Calculated properties

When BeZnGe2Bi4 in I-4 is calculated with PET-OMat-S (machine-learned potential), the atomic volume is 31.1 Å³ per atom.

When ordered Cd0.6Hg0.4Se in I-4m2 is calculated with GGA-PBEsol, the atomic volume is 28.4 Å³ per atom.

In experiments on TaPO5 (P21/c), the volume is 14.08 Å³/atom (diffraction). We ran PET-OMAD-S (machine-learned potential) on TaPO5 in P4/nmm and found that its atomic volume is 11.9 Å³ per atom.

We ran PBEsol+D3 on AuCs4I2Cl in P2/m and found that its atomic volume is 48.3 Å³ per atom.

We ran PET-MAD-S 1.6 (machine-learned potential) on NbTa5As2P4 in P1 and found that its atomic volume is 16.3 Å³ per atom.

When Au5Ag in P4/mmm is calculated with GGA-PBEsol, the atomic volume is 16.9 Å³ per atom.

We ran r²SCAN+SOC on Rh2Re in Cmcm (at 2.5 GPa) and found that its atomic volume is 13.8 Å³ per atom.

When Ga6RuFe in Pmn21 is calculated with r²SCAN, the atomic volume is 16.5 Å³ per atom.

We ran r²SCAN on LaSc2Si3 in P4/mmm and found that its atomic volume is 20.1 Å³ per atom.

When Ca2CuO2Cl in R-3m is calculated with LDA+U, the atomic volume is 17.0 Å³ per atom.

We ran r²SCAN on SnIn2MgAs4 in I-42m and found that its atomic volume is 28.1 Å³ per atom.

When Zn3Cd2S2Te3 in R3m ((0001) plane strained biaxially by +2.4%) is calculated with r²SCAN, the atomic volume is 28.1 Å³ per atom.

When Ca3AlGa2Si2NbO14 in C2 (uniaxial strain ε = -0.5% along [100]) is calculated with PET-MAD-S 1.6 (machine-learned potential), the atomic volume is 12.1 Å³ per atom.

When Cu2BeCl4 in I-42m (at 8 GPa) is calculated with GGA-PBEsol, the atomic volume is 16.4 Å³ per atom.

We ran GGA-PBEsol on Sr2MgZn in P4/mmm and found that its atomic volume is 31.5 Å³ per atom.

When unstrained Ga2O3 (C2/m) is measured, the volume is 10.44 Å³/atom (273 K, diffraction). We ran r²SCAN on monoclinic gallium oxide ((010) plane strained biaxially by -1.5%) and found that its atomic volume is 10.3 Å³ per atom.

When ordered InP0.2Sb0.8 in R3m is calculated with HSE, the atomic volume is 33.1 Å³ per atom.

When V3TaHf2C4 in C2 is calculated with PET-MAD-S 1.6 (machine-learned potential), the atomic volume is 12.4 Å³ per atom.

In experiments on unstrained PoO2 (Fm-3m), the volume is 15.33 Å³/atom (diffraction). We ran GGA-PBEsol on PoO2 in Fm-3m (+2% biaxial strain in the (001) plane) and found that its atomic volume is 13.9 Å³ per atom.

Experiment gives unstrained CdSe (P63mc) a volume of 28.05 Å³/atom (diffraction). When cadmoselite (cadmium selenide) (uniaxial strain ε = +1% along [1-100]) is calculated with MACE-MPA-0+D3(BJ) (machine-learned potential), the atomic volume is 29.0 Å³ per atom.

When In2YCsBr6 in R3 is calculated with r²SCAN, the atomic volume is 41.2 Å³ per atom.

We ran rVV10 on Pt4S3Se5 in P3m1 (+3% biaxial strain in the (0001) plane) and found that its atomic volume is 20.9 Å³ per atom.

Experiment gives unstrained PbNb2O6 (R3m) a volume of 13.62 Å³/atom (diffraction). We ran r²SCAN+rVV10 on lead metaniobate in C2/m ((001) plane strained biaxially by -3%) and found that its atomic volume is 14.2 Å³ per atom.

When In4NSb3 in Pmm2 is calculated with r²SCAN+SOC, the atomic volume is 29.1 Å³ per atom.